First-principles data

compound, symmetry, system, method, remark, result, measured
Ni3GeS4, Pc, -, HSE06, doubtful: it includes the strain energy of another functional's geometry, enthalpy of formation -0.3 eV per atom, -
ZnTe, "Pnma, No. 62", -, r²SCAN, -, a 8.933 Å; lattice parameter b 4.275 Å; lattice parameter c 6.479 Å; ρ_calc 5.180 g/cc; mean nearest-neighbor separation 2.597 Å; d_min(Te–first shell) 2.597 Å, "ZnTe (sphalerite, F-43m): density 5.668 g/cm³"
C₂H₁₂F₆N₆Ti, "C2/m, No. 12", -1.2% biaxial strain parallel to (001), SevenNet-0+D3(BJ) (machine-learned potential), -, total energy per atom referenced to zero strain 0.647 meV per atom; average in-plane stress (tensile positive) -0.859 GPa, -
Ag₂GeSiTe₄, "Fmm2, No. 42", under uniaxial strain of +2% in the [001] direction, PBEsol, -, calculated band gap 0.0 eV, -
BaSr₃O₃, "Imm2, No. 44", "under biaxial strain of +1% in the (001) plane, other dimensions fixed", HSE06, -, mean nearest-neighbor separation 2.454 Å; d_min(Sr–first shell) 2.411 Å; longest center-to-vertex distance in the Sr coordination polyhedron 2.484 Å, -
ZnCN2, R-3m, -, TM, -, optical absorption threshold at 10 per micron 4.111 eV; R at 589 nm 16.78 %; 589 nm refractive index 2.388; extinction coefficient κ (λ = 589 nm) 0.000; 193 nm refractive index 2.001; extinction coefficient κ (λ = 193 nm) 1.254, -
TiTaRh₅Pt, "Pmm2, No. 25", cell parameters taken from TiTaCo₅Pt, PET-OMat-S (machine-learned potential), -, bulk modulus K 525 GPa, -
Ti3TaCo4Al4, Pmm2, -, LDA, doubtful: it includes the strain energy of another functional's geometry, enthalpy of formation -0.3 eV per atom, -
VNb7, P4/mmm, -, PBEsol, -, frequency of the lowest Γ-point optical mode (negative values denote imaginary frequencies) 106.8 cm⁻¹, -
Cd3Hg5O8, P1, -, GW (G0W0@r2SCAN), -, calculated band gap 1.5 eV, -
SrCaNb₂O₆, "Pmn2₁, No. 31", "+2.25% strain along the [010] axis, no transverse cell relaxation", PET-OMat-S (machine-learned potential), -, total energy per atom referenced to zero strain 4.881 meV per atom; σ_uniaxial (tensile > 0) 5.167 GPa, -
Ti8N, P42/mnm, -, r²SCAN, -, frequency of the lowest Γ-point optical mode (negative values denote imaginary frequencies) -67.94 cm⁻¹, -
Ge3SnSeTe3, R3m, -, optB88-vdW, -, average electron effective mass 0.26 m_e, -
Cu5AuAg2In6Sn2, Fmm2, +2.4% biaxial strain in the (010) plane, r²SCAN, -, longest center-to-vertex distance in the Ag coordination polyhedron 3.158 Å; strain perpendicular to the (010) plane -2.606 %, -
TiZr₃S₄Se₄, "P3m1, No. 156", -, optB88-vdW, -, calculated band gap 0.0 eV, -
CuInTe₂, "Pmn2₁, No. 31", -, r²SCAN, -, cell volume per atom 30 Å³ per atom, CuInTe2 (I-42d): volume 29.33 Å³/atom (diffraction)
CoCu4In, F-43m, -, mBEEF, -, calculated band gap 0.0 eV, -
BaCu₂O₂, "I4₁/amd, No. 141", under uniaxial strain of +3% in the [001] direction, SevenNet-l3i5 (machine-learned potential), -, total energy per atom referenced to zero strain 4.108 meV per atom; σ_uniaxial (tensile > 0) 2.553 GPa, -
NiPtAuZn, "P4/mmm, No. 123", ferromagnetic, r²SCAN, -, mean density of states in a window of roughly ±0.4 eV centred on E_F 0.679 states/eV per atom; spin polarization near E_F -49.37 %; max. atomic spin moment m_s 0.584 μ_B, -
Ag₆AsPTe₈, "Pm, No. 6", -, PBEsol, -, cell volume per atom 30 Å³ per atom, -
Ta3W, Immm, +3.6% shear strain between [100] and [010], HSE06, -, calculated band gap 0.0 eV, -
Ga₇AlTeSe₇, "P3m1, No. 156", under uniaxial strain of +0.5% in the [11̄00] direction, HSE06+D3, -, cell volume per atom 26 Å³ per atom, -
CaIrO3-type MgGeO₃, -, -, PBEsol, -, median optical excitation energy 10.19 eV, -
VMn₂Si, "P4/mmm, No. 123", +3% biaxial strain parallel to (001), WC, -, "mean density of states in a window of roughly ±0.2 eV centred on E_F 0.747 states/eV per atom; average electron speed at the Fermi level 2.435 10⁵ m/s; spin polarization near E_F -61.06 %; max. atomic spin moment m_s 0.599 μ_B; E_MCA (positive: easy axis, negative: easy plane) -0.023 meV per atom; magnetocrystalline anisotropy energy per unit volume (positive values favor an easy axis) -0.324 MJ/m³", -
MoTlO₄, "Cmmm, No. 65", -, PBEsol+DMFT, -, highest long-lived on-site d-electron moment in the paramagnetic (PM) phase 0.880 μ_B; instantaneous d-shell moment (maximum over sites) 1.659 μ_B, -
Ag2LiSbSe4, I-42m, -, r²SCAN, -, bulk modulus K 36 GPa, -
AgAu5In4Sb4, P-1, at 1.5 GPa, PBEsol, -, cell volume per atom 23 Å³ per atom, -
Y₆As₂SbBi₃, "C2/m, No. 12", -, vdW-DF2, -, mean density of states in a window of roughly ±0.4 eV centred on E_F 0.158 states/eV per atom, -
CoSnF₆, "R3̄, No. 148", -, evGW0@r2SCAN, -, calculated band gap 5.2 eV, -
CuGeF₄, "C2/c, No. 15", external pressure of 6 GPa, r²SCAN, -, cell volume per atom 12 Å³ per atom, -
C₄Cl₄S₃, "P1̄, No. 2", external pressure of 3 GPa, LDA, -, directional harmonic mean hole mass ⟨1/m_h*⟩⁻¹ 2.807 m_e, -
CClAs, I4mm, -, DD-RSH-CAM, -, calculated minimum vertical band gap 6.145 eV, -